Computed values

compound	space group	system	method	remark	result	measured
rock-salt LiCl	Fm-3m	-	PBEsol	-	V/N 16.3 Å³/atom	volume = 17.00 Å³/atom (diffraction)
PtNiGe2	Pmc21	(010) surface, 6.0 Å film	PBEsol	-	average nearest-neighbor distance 2.393 angstrom; extent of the slab's atomic coordinates along the surface normal 4.507 angstrom; min. internuclear distance 2.378 angstrom	-
(10-10) hexagonal diamond silicon surface	P6_3/mmc, no. 194	H-capped slab of thickness 16.6 Å	PBE	-	surface energy γ relative to the bulk crystal and gas-phase H2 0.117 J/m^2	-
(111) antifluorite lithium selenide surface	-	d_slab = 10.3 Å	PBEsol	-	average nearest-neighbor distance 2.545 angstrom; extent of the slab's atomic coordinates along the surface normal 8.252 angstrom; min. internuclear distance 2.517 angstrom	-
trigonal Co9NbTa2	P-3m1, no. 164	-	PBE	-	lattice constant a 5.145 angstrom; lattice parameter c 6.303 angstrom; density ρ 11.32 g/cc; average nearest-neighbor distance 2.570 angstrom; min. internuclear distance 2.570 angstrom	-
monoclinic Sn2TiS6	C2/m, no. 12	two-dimensional crystal, layer count 1	r2SCAN+D3(BJ)	-	VBM depth below vacuum 6.74 eV	-
orthorhombic Mo2W2ScHf	Imm2, no. 44	-	r²SCAN	-	lattice constant a 5.331 angstrom; lattice constant b 5.388 angstrom; lattice parameter c 7.582 angstrom; density ρ 11.94 g/cc; average nearest-neighbor distance 2.823 angstrom; average nearest-neighbor distance around Mo (CN = 6) 2.675 angstrom	-
trigonal MoNbCN	P3m1, no. 156	-	r²SCAN	-	theoretical band-gap energy 0.00 eV	-
(10-10) wurtzite boron phosphide surface	-	d_slab = 5.5 Å	LDA	-	theoretical band-gap energy 0.86 eV	bulk BP (F-43m): band gap = 2.0 eV (298 K)
rhombohedral CoTiGe2Si2	R3m, no. 160	V_Si^{×} defect (10-fold site), 24 atoms per supercell	PBE	-	DOS near EF (about ±0.4 eV) 0.452 states/eV per atom	-
rhombohedral Mg3CdS3Se	R3m, no. 160	-	WC	-	V/N 24.3 Å³/atom	-
orthorhombic ordered Sn0.1Si0.4Ge0.5	Imm2, no. 44	Sn_Ge^{×} defect (site 1 of 5), 30 atoms per supercell	PBEsol	-	theoretical gap between the highest occupied and lowest unoccupied levels 0.074 eV	-
cubic ordered Si0.5Sn0.375Ge0.125	P-43m, no. 215	-	PBEsol	-	DOS near EF (about ±0.4 eV) 0.046 states/eV per atom	-
V2MnFe	P4/mmm	(110) surface, 8.0 Å film	LDA	-	net magnetization 0.00 μB per atom	-
(100) monoclinic PdCoSi2 surface	P2_1, no. 4	d_slab = 9.2 Å	PBEsol	-	E_vac − EF 4.68 eV	-
spinel tricobalt tetrasulfide	-	Ni_Co defect (4-fold site), doped with 16.7% nickel	r²SCAN	-	DOS near EF (about ±0.4 eV) 0.564 states/eV per atom	-
rhombohedral GaInPAs	R3m, no. 160	-	PET-OMat-S (machine-learned potential)	-	V/N 25.1 Å³/atom	-
trigonal MoSSe	P-3m1, no. 164	two-dimensional crystal, layer count 1	r²SCAN	-	theoretical band-gap energy 1.76 eV	MoSSe (P3m1): band gap = 1.96 eV (film, 1 layer, 13 K, scanning tunnelling spectroscopy)
Ca2NBr	R-3m	(11-20) surface, 7.3 Å film	HSE06@PBE	-	theoretical direct band gap 2.160 eV	-
tetragonal Al2CuNi	P4/mmm, no. 123	-	PBEsol	-	lattice constant a 2.903 angstrom; lattice parameter c 5.824 angstrom	-
SnPtS4	C2/m	-	GLLB-SC	-	average electron effective mass 0.42 m₀	-
(10-10) wurtzite zinc oxide surface	P6_3mc, no. 186	d_slab = 11.2 Å	HSE06@PBE	-	theoretical direct band gap 2.571 eV	bulk ZnO (P63mc): band gap = 3.4 eV (298 K)
La2Zr2O7	Fd-3m	-	PW91	doubtful: it includes the strain energy of another functional's geometry	E_f -3.63 eV atom⁻¹	formation enthalpy = -4102 kJ/mol (powder, 298 K, high-temperature oxide melt drop solution calorimetry)
In4Al2As3N3	Cm	-	PBE	-	density ρ 5.426 g/cc; average nearest-neighbor distance 2.192 angstrom; lattice constant a 20.07 angstrom; lattice constant b 3.903 angstrom; lattice parameter c 6.096 angstrom; conventional-cell β 90.30 °	-